Computed values

| Compound | Space group | System | Functional | Remark | Result | expt. |
|---|---|---|---|---|---|---|
| hexagonal PtAu | P-6m2 | -0.5% uniaxial strain along [0001] | PET-OMat-S (machine-learned potential) | - | energy relative to the unstrained cell 0.195 meV/atom; uniaxial stress, positive in tension -0.763 GPa | - |
| trigonal Cu3Sn | P-3m1 | at 2 GPa | LDA | - | density of states within about 0.2 eV of the Fermi level 0.336 states/eV per atom | - |
| monoclinic Na2CoGaO4 | C2/m | +1.6% uniaxial strain along [010] | HSE03 | - | computed smallest direct gap 4.144 eV | - |
| O3-NaCoO2 | R-3m | +3% uniaxial strain along [1-100] | TASK | doubtful: the result may have an error that comes from the set-up or the analysis | computed band gap 1.65 eV | - |
| rhombohedral TiCoAl4 | R-3m | - | GGA-PBE | - | volume 17.2 Å³ per atom | - |
| orthorhombic Mg3SnSe2Te2 | Pmmm | - | r²SCAN | doubtful | density of states within about 0.2 eV of the Fermi level 0.038 states/eV per atom | - |
| rock salt InN | - | - | r²SCAN | without LO-TO splitting | highest zone-center phonon 288 cm⁻¹ | InN (F-43m): highest zone-centre phonon 457 cm⁻¹ (film, Raman scattering) |
| orthorhombic In3P2As | Imm2 | - | PBEsol+D3 | - | computed smallest direct gap 0.359 eV | - |
| orthorhombic GaAlB2N4 | Pmm2 | - | LDA | - | electron effective mass 0.51 electron masses | - |
| rhombohedral VTaO4 | R-3m | - | r²SCAN+rVV10 | - | volume 9.7 Å³ per atom | - |
| InScN2 | Cm | - | r²SCAN | - | formation energy -1.00 eV per atom | - |
| rhombohedral YSc3O6 | R3 | +2.4% uniaxial strain along [0001] | SevenNet-0+D3(BJ) (machine-learned potential) | - | energy relative to the unstrained cell 3.250 meV/atom; uniaxial stress, positive in tension 3.355 GPa | - |
| trigonal GaAl5N6 | P3m1 | - | PET-OMat-S (machine-learned potential) | - | formation energy -1.30 eV per atom | - |
| Co3Pd2Ni2 | R3m | +1.6% biaxial strain in the (0001) plane | GGA-PBE | - | volume 12.6 Å³ per atom | - |
| wurtzite CdTe | P63mc | - | BLYP | - | elastic constant C33 59.17 GPa; elastic constant C44 10.88 GPa; Poisson's ratio (Hill average) 0.327; longitudinal speed of sound in a polycrystal 3.069 km/s; transverse speed of sound in a polycrystal 1.557 km/s; elastic Debye temperature 153.4 K | CdTe (F-43m): longitudinal speed of sound 3.08 km/s; CdTe (phase not stated): Debye temperature 158 K (low-temperature limit); CdTe (zincblende, F-43m): Poisson's ratio 0.41, transverse speed of sound 1.7 km/s (300 K) |
| CaCu5-type YCu5 | P6/mmm | -1.5% biaxial strain in the (0001) plane | LDA | doubtful: the average over energy may be far from the value at the Fermi level itself, and can even change the other way | density of states within about 0.2 eV of the Fermi level 0.513 states/eV per atom | - |
| WVS3Se | P3m1 | +1% uniaxial strain along [11-20] | PBE+D3(BJ) | - | density of states within about 0.2 eV of the Fermi level 0.248 states/eV per atom; spin polarisation near the Fermi level -32.09 %; largest spin moment on one atom 0.656 μB; energy relative to the unstrained cell 1.037 meV/atom; uniaxial stress, positive in tension 1.849 GPa | - |
| ZrPtS2Se2 | - | 2D slab, +3% uniaxial strain in its plane, at right angles to a shortest lattice vector | revPBE | - | computed band gap 0.58 eV | - |
| monoclinic ordered Hf1.5Zr1.5N2 | C2/m | - | PET-OMAD-S (machine-learned potential) | - | bulk modulus 188 GPa | - |
| Ca2N | R-3m | - | LDA (VWN) | - | density of states within about 0.2 eV of the Fermi level 0.309 states/eV per atom; mean Fermi velocity 4.485 10⁵ m/s | - |
| tetragonal In4GaAs2Bi3 | I-4m2 | on the lattice of In4GaAs2Sb3 | HSE06 | - | computed band gap 0.00 eV | - |
| TiN | - | +1.5% biaxial strain in the (001) plane | GFN1-xTB (tight binding) | - | energy relative to the unstrained cell 5.591 meV/atom; mean in-plane stress, positive in tension 5.313 GPa | - |
| hexagonal BaZrTe3 | P63/mmc | - | GGA-PBE | - | density of states within about 0.2 eV of the Fermi level 0.394 states/eV per atom; elastic constant C11 45.70 GPa; elastic constant C12 33.30 GPa; elastic constant C13 15.85 GPa; elastic constant C33 58.34 GPa; elastic constant C44 -13.81 GPa | - |
| Sr2NbTiO6 | P4/mmm | - | r²SCAN | - | density of states within about 0.2 eV of the Fermi level 0.193 states/eV per atom | - |